Simulation summary

Task: estimate the MACE-MPA-0 (machine-learned potential) result for K2Zn2STeSe (Cm).
Answer: compression modulus 21 GPa

Q: What does PET-MAD-S 1.6 (machine-learned potential) give for RbCaSbI<sub>6</sub> (P312)?
A: The compression modulus is 7 GPa.

Q: What does MACE-MPA-0 (machine-learned potential) give for Cs<sub>3</sub>CuGe<sub>4</sub> (Pmmn)?
A: The Hill shear modulus is 8.23 GPa, the Young's modulus (Voigt–Reuss–Hill average) is 21.37 GPa, the ν<sub>H</sub> is 0.299, the v<sub>L</sub> (polycrystal) is 2.588 km s⁻¹, the shear sound speed (polycrystalline) is 1.386 km s⁻¹ and the Debye temperature from elastic wave velocities is 138.9 K.

Q: What does LDA give for ZrMo<sub>2</sub>Se<sub>8</sub> (P-3m1)?
A: The volume per atom is 26 Å³/atom.

Task: estimate the PBEsol result for WV2O6 (P42/mnm).
Answer: volume per atom 10 Å³/atom
In experiments on it, the volume is 10.55 Å³/atom (diffraction).

Task: estimate the B3LYP result for InMnGaBr<sub>6</sub> (P312).
Answer: calculated E<sub>g</sub> 2.2 eV

Q: What does r2SCAN give for Hf3Ti3CoSeS (P-6) (-1.6% biaxial strain in the (0001) plane)?
A: The cell parameter a is 6.920 angstrom, the c-axis length is 3.480 angstrom, the theoretical density is 9.769 g cm⁻³, the average nearest-neighbor distance is 2.559 angstrom, the smallest first-neighbour distance of selenium is 2.689 angstrom and the largest Se–ligand distance in the first coordination shell is 2.766 angstrom.

Task: estimate the AM05 result for BeZnTe<sub>2</sub> (Pm) (Pm ordering, 50% unlike pairs).
Answer: calculated E<sub>g</sub> 1.8 eV

Task: estimate the HSE06@PBE result for Sn5Ge3O8 (P4mm) (P4mm order with 33% unlike pairs).
Answer: calculated min. direct gap 1.316 eV

Q: What does r2SCAN+D3(BJ) give for Hf<sub>2</sub>TiSSe<sub>5</sub> (P3m1)?
A: The formation energy per atom is -1.5 eV atom⁻¹.

Q: What does HSE06 give for MgMo5S8 (F-43m)?
A: The calculated min. direct gap is 0.863 eV and the reciprocal of the direction-averaged inverse hole effective mass is 2.405 m0.

Task: estimate the HSE06 result for NaSrSb (P6<sub>3</sub>/mmc) (+1% [1-100] uniaxial strain, lateral dimensions fixed).
Answer: average nearest-neighbor distance 3.336 angstrom, smallest first-neighbour distance of antimony 3.278 angstrom and largest Sb–ligand distance in the first coordination shell 3.738 angstrom

Q: What does HSE06 give for CaFeSb<sub>2</sub>O<sub>6</sub> (R3) (in the unit cell of CaFeBi<sub>2</sub>O<sub>6</sub>)?
A: The net spin moment is 0.4 μ_B/atom.

Task: estimate the r2SCAN result for Mn<sub>2</sub>Co<sub>3</sub>Si (P6<sub>3</sub>/mmc) (in the unit cell of Ti<sub>2</sub>Co<sub>3</sub>Si).
Answer: average nearest-neighbor distance 2.425 angstrom and avg. NN distance at the Mn site (16 neighbors) 2.770 angstrom

Q: What does r2SCAN+D3(BJ)-ATM give for C<sub>13</sub>H<sub>10</sub>N<sub>4</sub>O<sub>5</sub> (C2) (at 1 GPa) (remark: doubtful)?
A: The reciprocal of the direction-averaged inverse hole effective mass is 3.020 m0.

Task: estimate the r2SCAN result for YSc<sub>2</sub>In<sub>2</sub>N<sub>5</sub> (R3m) (+0.5% uniaxial strain parallel to [0001]).
Answer: reciprocal of the direction-averaged inverse hole effective mass 0.435 m0, strain energy per atom 0.282 meV/atom and uniaxial stress σ (positive in tension) 1.703 GPa